Compound  Symmetry  Case  Theory  Result  observed
Li3Co3Te2O12  P-1  -  r2SCAN+U  V/N 10 Å³ per atom  -
double perovskite Ca$_{2}$FeReO$_{6}$  -  -  r2SCAN  net magnetization 0.0 μB/atom  saturation moment per atom 0.22 μB (double perovskite, 4.2 K, at 5 T)
Ca1 Li1 P1  Pnma, No. 62  -  PBE  V/N 19 Å³ per atom  -
RhIr3GeSi3  Pm  no spin  r2SCAN  formation energy -0.7 eV per atom  -
Mn3 O6 Ti1  R3, No. 146  -  r2SCAN+rVV10  V/N 10 Å³ per atom  -
Mg1 Na2 Sb2  P4/mbm, No. 127  -  r2SCAN  formation energy -0.5 eV per atom  -
K2ZnTe2  Ibam  -  PBE  V/N 37 Å³ per atom  -
YOBr (yttrium oxide bromide)  P4/nmm, No. 129  -  optB86b-vdW  computed difference between the minimum direct gap and the fundamental band gap of the freestanding monolayer 0.00 eV; isolated-layer ionization energy IE (work function if metallic) 7.32 eV; vacuum potential step across an isolated monolayer 0.00 eV; computed ΔE$_{g}$ (free-standing 1L − bulk) 0.28 eV; areal magnetization of an isolated monolayer 0 μB per nm²  -
Ni2 O11 Sr4 V2  R-3m, No. 166  -  r2SCAN  maximum local moment m$_{max}$ 1.48 μB; saturation magnetization 0.00 T; min(E$_{non}$-FM) − E$_{FM}$ -215 meV per magnetic atom  -
Bi1 I2 O2 Y1  P4mm, No. 99  -  r2SCAN+rVV10  mass per unit volume 6.69 g/cc; energy above the lowest-energy combination of other phases 24 meV atom⁻¹; cohesive energy per atom 4.62 eV per atom  -
tetragonal Sr$_{2}$FeOsO$_{6}$  -  -  r2SCAN  ΔE = E(FM) − E(lowest order, noncollinear included) 161 meV per magnetic atom  -
Ca(BH$_{4}$)$_{2}$ (calcium tetrahydroborate)  C2, No. 5  -  QSGW with the vertex  E$_{g}$ (QSGW with vertex corrections) 8.58 eV; minimum direct band gap from QSGW with vertex corrections 9.15 eV  -
Al1 C1 Li1  F-43m, No. 216  -  HSE06  V/N 10 Å³ per atom  -
Ti2CO  P63/mmc  -  r2SCAN  formation energy -1.9 eV per atom  -
Ba1 Cu1 S3 Sc1  Cmcm, No. 63  -  HSE06  computed bandgap energy 1.8 eV  band gap 2.06 eV (powder, diffuse reflection spectroscopy)
UFe2Si2  I4/mmm  -  PBE  V/N 15 Å³ per atom  -
Bi2 O4 Rb1 Tl1  C2, No. 5  -  HSE06  computed bandgap energy 2.8 eV  -
FeIrO3  R3c  -  r2SCAN  maximum local moment m$_{max}$ 3.69 μB; saturation magnetization 0.00 T; min(E$_{non}$-FM) − E$_{FM}$ -121.1 meV per magnetic atom  -
argyrodite-type Na$_{6}$PS$_{5}$I  -  -  HSE06  computed smallest direct band-gap energy E$_{g}$,dir 3.35 eV  -
Hf1 Ir1 Zr1  I4/mmm, No. 139  -  r2SCAN  net magnetization 0.0 μB/atom  -
Cr2 Mn1 O6  P2$_{1}$, No. 4  -  r2SCAN+U  net magnetization 0.8 μB/atom  -
Cu2 Pb6 Se9 Sn2  C2/m, No. 12  -  r2SCAN  V/N 27 Å³ per atom  -
CsRbPt  Pnma  -  PBE  V/N 40 Å³ per atom  -
MgMn2TeCl4  P-3m1  -  r2SCAN+U+rVV10  mass per unit volume 3.58 g/cc  -
Br1 Mo1 Nb1 O5  Cm, No. 8  -  HSE06  computed bandgap energy 2.5 eV  -
Ni1 O3 V1  C2, No. 5  -  r2SCAN+U  computed smallest direct band-gap energy E$_{g}$,dir 0.93 eV  -
Ag1 I2 Li1  P4/mmm, No. 123  -  HSE06  computed smallest direct band-gap energy E$_{g}$,dir 3.20 eV  -
Pd2 Si4 Y3 Zn2  C2/m, No. 12  -  r2SCAN  formation energy -0.8 eV per atom  -
Au2 Nb4 Os1 Ta2  I4/mmm, No. 139  -  r2SCAN  mass per unit volume 13.89 g/cc; energy above the lowest-energy combination of other phases 229 meV atom⁻¹; cohesive energy per atom 6.33 eV per atom; Fermi-level density of states 1.09 per eV per atom  -
Au1 Eu1  Pm-3m, No. 221  -  PBE  mass per unit volume 11.07 g/cc; energy above the lowest-energy combination of other phases 28 meV atom⁻¹; cohesive energy per atom 3.30 eV per atom; Fermi-level density of states 1.06 per eV per atom  -
Co1 Li1 O4 Sb1  P31m, No. 157  -  a learned potential, on a structure that the potential relaxed and DFT didn't  mean atomic volume of the structure optimised with a machine-learned potential and not with DFT 12.00 Å³ per atom; ΔE$_{f}$ with both energy and relaxation from an ML potential instead of DFT -1.594 eV per atom; energy relative to competing phases from a machine-learning potential, on a geometry optimized with the potential but not with DFT 175 meV atom⁻¹  -
Nb1 Pb8 Se1  P3m1, No. 156  -  r2SCAN  V/N 29 Å³ per atom  -